crystal  symmetry  case  expt.  method  V/N [A^3/atom]
Au₇InGa₃Rh₃O₁₄  P-3  -  -  r²SCAN  13
TlCoPO₄  P2₁  -  -  r2SCAN+U  15
Pm₃S₄  I-43d  treated as non-magnetic  -  r2SCAN+rVV10  22
NiMn4O5  I4/m  -  -  r2SCAN+U  11
LiGaMo4O8  F-43m  -  -  r²SCAN  11
NaPrSnSe₃  P3m1  -  -  r2SCAN+rVV10  28
VO(AsO₄)  P4/n  -  VO(AsO4) (P21/c): volume 11.92 Å³/atom (298 K, diffraction)  r2SCAN+rVV10  12
NaPd₃Tl₅  P6/mmm  -  -  r²SCAN  24
Ti₂MoC₂N  R-3m  -  -  r²SCAN  10
Rb₄KTlCd₂Ga₂Se₈  P2₁  -  -  HSE06  35
LiVFeGe  F-43m  -  -  r²SCAN  12
Be2Al3BS8  P-4  -  -  r²SCAN  18